DFT results

LaOs3Pb2 in P6/mmm, under an applied pressure of 3 GPa
functional: GGA-PBEsol
cell volume per atom: 20.2 Å^3/atom

zinc(II) selenide (ZnSe) in P6222
functional: GGA-PBEsol
cell volume per atom: 20.2 Å^3/atom
experiment: ZnSe (F-43m): volume 22.76 Å³/atom (diffraction)

DyNiGa in Pnma
functional: GGA-PBE
cell volume per atom: 17.9 Å^3/atom

ordered W0.125Mo0.875N in P3m1
functional: PET-OMat-S (machine-learned potential)
cell volume per atom: 10.1 Å^3/atom

Ni3Zn3Ge2 in Pm, +0.5% isotropic strain within the (001) plane
functional: GGA-PBEsol
cell volume per atom: 12.5 Å^3/atom

rubidium tetrafluoromanganate(II) (Rb2MnF4) in I4/mmm
functional: PET-OMat-S (machine-learned potential)
cell volume per atom: 18.7 Å^3/atom

InGa3P4 in R3m
functional: GGA-PBE
cell volume per atom: 22.2 Å^3/atom

hP12-tungsten diboride in P63/mmc
functional: GGA-PBE
cell volume per atom: 9.2 Å^3/atom
experiment: volume 8.91 Å³/atom (diffraction)